compound & symmetry & functional & remark & result & measured \\
\hline
lanthanum cobalt oxide La$_2$CoO$_4$ & I4/mmm & r2SCAN & - & largest atom-resolved magnetic moment 2.38 μ_B; J$_s$ 0.00 T & La2CoO4 (phase not stated): ordered moment 2.9 μB (single crystal, for Co, same in both magnetic phases, not corrected for zero-point reduction, neutron diffraction) \\
cesium sodium titanium oxide Cs$_3$Na$_2$Ti$_8$O$_{18}$ & C2/m & r2SCAN & the magnetic order is undecided & largest atom-resolved magnetic moment 0.27 μ_B; J$_s$ 0.02 T; absolute spin polarisation at the Fermi level 78 %; ferromagnetic stabilization energy relative to the lowest competing magnetic order -2.5 meV per magnetic atom & - \\
Bi$_{23}$MoSbAs$_7$Se$_{24}$ & Cm & r2SCAN+rVV10 & the magnetic order is undecided & largest atom-resolved magnetic moment 2.08 μ_B; J$_s$ 0.02 T; ferromagnetic stabilization energy relative to the lowest competing magnetic order 0.0 meV per magnetic atom & - \\
neodymium nickel oxide Nd$_8$Ni$_4$O$_{17}$ & I4$_1$/amd & r2SCAN+U & 4f moments left out; the magnetic order is undecided & largest atom-resolved magnetic moment 1.41 μ_B; J$_s$ 0.19 T; absolute spin polarisation at the Fermi level 100 %; ferromagnetic stabilization energy relative to the lowest competing magnetic order 0.0 meV per magnetic atom & - \\
manganese iron rhodium antimonide Mn$_2$FeRh$_4$Sb & I4/mmm & r2SCAN & - & largest atom-resolved magnetic moment 4.06 μ_B; J$_s$ 1.46 T; absolute spin polarisation at the Fermi level 7 %; ferromagnetic stabilization energy relative to the lowest competing magnetic order 37 meV per magnetic atom & - \\
CsNaMnAs$_2$O$_6$ & Pc & r2SCAN+U & - & largest atom-resolved magnetic moment 4.01 μ_B; J$_s$ 0.00 T; ferromagnetic stabilization energy relative to the lowest competing magnetic order -2 meV per magnetic atom & - \\
thallium niobium sulfide TlNb$_2$S$_4$ & R-3m & r2SCAN+rVV10 & the magnetic order is undecided & largest atom-resolved magnetic moment 0.11 μ_B; J$_s$ 0.03 T; absolute spin polarisation at the Fermi level 24 %; ferromagnetic stabilization energy relative to the lowest competing magnetic order 0.0 meV per magnetic atom & - \\
manganese tin carbide Mn$_3$SnC & Pm-3m & r2SCAN & - & largest atom-resolved magnetic moment 3.04 μ_B; J$_s$ 0.00 T; absolute spin polarisation at the Fermi level 0.00 %; ferromagnetic stabilization energy relative to the lowest competing magnetic order -86 meV per magnetic atom & ordered moment 2.3 μB (cubic antiperovskite, for Mn, 6 K, neutron powder diffraction), saturation moment per atom 0.42 μB (perovskite, ferromagnetic, per Mn atom) \\
Mn3Zn3B & Fd-3m & r2SCAN & - & largest atom-resolved magnetic moment 3.23 μ_B; J$_s$ 1.27 T; absolute spin polarisation at the Fermi level 6 %; ferromagnetic stabilization energy relative to the lowest competing magnetic order 45 meV per magnetic atom & - \\
iron aluminum carbide Fe$_{12}$Al$_4$C$_3$ & Im-3m & r2SCAN & the magnetic order is undecided & largest atom-resolved magnetic moment 2.38 μ_B; J$_s$ 0.07 T; absolute spin polarisation at the Fermi level 15 %; ferromagnetic stabilization energy relative to the lowest competing magnetic order -19 meV per magnetic atom & - \\
Fe-Ir-Ga compound FeIr$_4$Ga$_3$ & R3 & r2SCAN & - & largest atom-resolved magnetic moment 3.37 μ_B; J$_s$ 0.46 T; absolute spin polarisation at the Fermi level 11 %; ferromagnetic stabilization energy relative to the lowest competing magnetic order 42 meV per magnetic atom & - \\
titanium manganese germanide TiMnGe & Pnma & r2SCAN & - & largest atom-resolved magnetic moment 3.24 μ_B; J$_s$ 0.00 T; absolute spin polarisation at the Fermi level 0.00 %; ferromagnetic stabilization energy relative to the lowest competing magnetic order -48.4 meV per magnetic atom & - \\
Ga2Ti4O9 & C2/c & r2SCAN & the magnetic order is undecided & largest atom-resolved magnetic moment 0.46 μ_B; J$_s$ 0.00 T; ferromagnetic stabilization energy relative to the lowest competing magnetic order -1 meV per magnetic atom & - \\
manganese molybdenum nitride Mn$_3$MoN$_4$ & Pmn2$_1$ & HSE06 & - & largest atom-resolved magnetic moment 3.96 μ_B; J$_s$ 0.00 T; ferromagnetic stabilization energy relative to the lowest competing magnetic order -180 meV per magnetic atom & - \\
Gd2MgBe2Si2O10 & P21/c & r2SCAN & the magnetic order is undecided & largest atom-resolved magnetic moment 6.88 μ_B; J$_s$ 0.00 T; ferromagnetic stabilization energy relative to the lowest competing magnetic order 0.0 meV per magnetic atom & - \\
iron aluminum boride Fe$_5$Al$_3$B$_2$ & P4/mbm & r2SCAN & - & largest atom-resolved magnetic moment 1.86 μ_B; J$_s$ 0.00 T; absolute spin polarisation at the Fermi level 0.00 % & - \\